Computed values

hübnerite (manganese tungsten oxide)
functional: PBE
remark: of the electrons alone, at long wavelengths
refractive index: 2.77
birefringence: 0.362
expt.: refractive index = 2.22 (huebnerite, at 589 nm), size of the birefringence = 0.13 (hübnerite, single crystal, at 589 nm)

cubic diamond (carbon), on the r2SCAN structure
functional: DD-RSH-CAM
theoretical least direct gap: 7.44 eV
expt.: smallest direct gap = 7.3 eV (diamond, 298 K)

PbFeO(BO3) (space group Pnma)
functional: LDA
bulk modulus: 124 GPa

HgIn2Te4 (space group I-42m)
functional: rVV10
formation energy: -0.24 eV per atom

Tl4PbTe3 (space group I4/mcm)
functional: vdW-DF-cx
formation energy: -0.31 eV per atom

Sr2Si5N8 (space group Pmn2_1)
functional: r2SCAN
lattice constant a: 5.706 Å
lattice constant b: 6.833 Å
lattice constant c: 9.327 Å

aluminium arsenide
functional: HSE06
static dielectric constant: 10.1
expt.: static permittivity = 10.06 (300 K)

calcium magnesium silicide (space group Pnma)
functional: PBEsol
volume: 22.3 Å³ per atom
expt.: volume = 22.93 Å³/atom (296 K, diffraction)

blythite (Mn5Si3O12)
functional: r2SCANh
theoretical band gap: 2.09 eV

B2 HfCo (space group Pm-3m)
functional: PBEsol
magnetic moment: 0.27 μB per atom

K3Nb2AsSe11 (space group Cc), on the r2SCAN+rVV10 structure
functional: HSE06
theoretical band gap: 1.95 eV

C40 chromium disilicide (space group P6_222)
functional: PBE
formation energy: -0.35 eV per atom
expt.: formation enthalpy = -83.7 kJ/mol (298 K, Knudsen effusion mass spectrometry)

cubic perovskite thallium manganese trichloride
functional: HSE06
volume: 25.8 Å³ per atom

RbInS2 (space group C2/c)
functional: vdW-DF2
lattice constant a: 11.466 Å
lattice constant b: 11.465 Å
lattice constant c: 15.959 Å
cell angle β: 100.38 degrees
expt.: a = 11.065, b = 11.064, c = 15.58 Å (single crystal, 153 K, single-crystal X-ray diffraction, on the paper's own axes)

lanthanum tritelluride (space group Cmcm)
functional: PBEsol
lattice constant a: 4.398 Å
lattice constant b: 26.286 Å
lattice constant c: 4.340 Å
expt.: a = 4.405, c = 4.42 Å (on the paper's own axes)

orthorhombic lithium indium disulfide
functional: revPBE
volume: 24.3 Å³ per atom
expt.: volume = 22.43 Å³/atom (diffraction)

L12 PdCu3
functional: optB88-vdW
volume: 12.8 Å³ per atom
expt.: volume = 12.56 Å³/atom (diffraction)

stibiocolumbite (NbSbO4)
functional: PBE
lattice constant a: 5.665 Å
lattice constant b: 5.044 Å
lattice constant c: 11.975 Å
expt.: a = 5.557, b = 4.932, c = 11.795 Å (diffraction, on the paper's own axes)

molybdite (molybdic anhydride)
functional: r2SCAN
theoretical least direct gap: 3.22 eV
expt.: MoO3 (orthorhombic alpha-MoO3, Pnma): smallest direct gap = 3.2 eV (nanostructure, diffuse reflectance spectroscopy)

rutile titanium(IV) oxide (space group P4_2/mnm)
functional: r2SCAN
lattice constant a: 4.597 Å
lattice constant c: 2.953 Å
expt.: a = 4.594, c = 2.962 Å (rutile)

orthorhombic disilver chromate
functional: PBE+D3
remark: D3 may have made this false
formation energy: -1.07 eV per atom
expt.: formation enthalpy = -731.5 kJ/mol (298 K, Barin's thermochemical tables)

aluminium antimonide
functional: RPBE
volume: 30.9 Å³ per atom
expt.: volume = 28.86 Å³/atom (diffraction)

orthorhombic dicalcium germanide
functional: PBE
lattice constant a: 7.665 Å
lattice constant b: 4.857 Å
lattice constant c: 9.072 Å
expt.: a = 7.734, b = 4.834, c = 9.069 Å (diffraction, on the paper's own axes)

iridium
functional: BLYP
elastic constant C33: 493 GPa
elastic constant C44: 204 GPa
elastic constant C66: 204 GPa
expt.: C44 = 270 GPa (0 K)

Ba3Gd2P4S16 (space group Pbcn)
functional: r2SCANh
theoretical band gap: 3.37 eV

gallium chloride (space group C2/m)
functional: rVV10
theoretical band gap: 3.57 eV

orthorhombic europic fluoride
functional: vdW-DF2
magnetic moment: 1.50 μB per atom

inverse spinel CuFe2O4 (space group Imma)
functional: LDA
spin moment of Cu: 0.16 μB
spin moment of Fe: 2.82 μB

body-centered cubic elemental sodium
functional: r2SCAN+D3
bulk modulus: 8 GPa
expt.: bulk modulus = 6.3 GPa (299 K, direct isothermal compression)

lithium caesium sulphate (space group Pnma)
functional: AM05
lattice constant a: 8.891 Å
lattice constant b: 5.493 Å
lattice constant c: 9.650 Å
expt.: a = 8.82, b = 5.456, c = 9.456 Å (diffraction, on the paper's own axes)

sulvanite Cu3VS4 (space group P-43m)
functional: rev-vdW-DF2
remark: without LO-TO splitting
highest zone-center phonon: 435 cm⁻¹

schreibersite (triiron phosphide)
functional: HSE06+D3
volume: 11.5 Å³ per atom